Simulation summary

With PET-OMat-S (machine-learned potential), we obtain for a (100)-oriented surface of YGeS in I4/mmm (7.5 Å film) a surface energy per unit area of 0.9 J/m^2.
Calculations on a platinum substitutional on silver in AgGaTe₂ in I-42d (1 in 10) with LAK yield a theoretical max. energy gap near E_F of 0.481 eV and a theoretical electronic gap between occupied and empty levels of 0.000 eV. In the lab, undoped AgGaTe2 (I-42d) shows a band gap of 1.36 eV.
With DFT-LDA, we obtain for a (110)-oriented surface of V₁₀Co in C2/m (7.7 Å film) a theoretical E_gap of 0.0 eV.
Calculations on a niobium substitutional on indium in CdIn₂O₄ in I4₁/amd (1 in 8) with AM05 (remark: doubtful: the moment doesn't fit the electron count, so bands are partly filled on this k-mesh) yield a M_tot per cell of 0.776 μB and a largest local magnetic moment (spin contribution) of 0.536 μB.
With PBE0-1/3, we obtain for CuInSeS in Cc a theoretical E_gap of 2.4 eV. As measured, CuInSeS (I-42d) has a band gap of 1.25 eV (powder, diffuse reflectance).
Calculations on K₄AgAu₃Zr₂S₈ in C2 with PET-OMat-S (machine-learned potential) yield an E_f of -1.0 eV per atom.
With MVS, we obtain for a 2D sheet of Sn₂Ge₂S₃Se₅ in Pm (1 layer) (remark: doubtful) an IP of 6.8 eV.
With SCAN+rVV10, we obtain for UCo₃ in C2/m a DOS within ~0.4 eV of E_F of 1.453 states/eV per atom.
Calculations on a (110)-oriented surface of CrMnAl₂ in P4mm (10.2 Å film) with r²SCAN yield an average distance from each atom to its closest neighbor of 2.397 angstrom, a z_max − z_min of the slab's atomic positions of 8.699 angstrom and a minimum interatomic distance of 2.215 angstrom.
With GGA-PBEsol, we obtain for a (11-20)-cut slab of La₃ZnN (about 11 Å thick (on the ordered crystal's own axes)) a unit-cell parameter a of 7.051 angstrom, a b of 9.962 angstrom, an average distance from each atom to its closest neighbor of 2.563 angstrom and a thickness d from the bottommost to the topmost atom of 9.444 angstrom.
With GGA-PBEsol, we obtain for a calcium substitutional on indium in hexagonal InGaO₃ in P6₃/mmc (1 in 6) a M_tot per cell of 1.001 μB and a largest local magnetic moment (spin contribution) of 0.067 μB.
With r²SCAN, we obtain for a niobium substitutional on iron in L12 Ni₃Fe in Pm-3m (1 in 8) a DOS within ~0.4 eV of E_F of 0.599 states/eV per atom, a near-E_F spin polarization of -53.00 %, a M_tot per cell of 37.83 μB and a largest local magnetic moment (spin contribution) of 3.304 μB.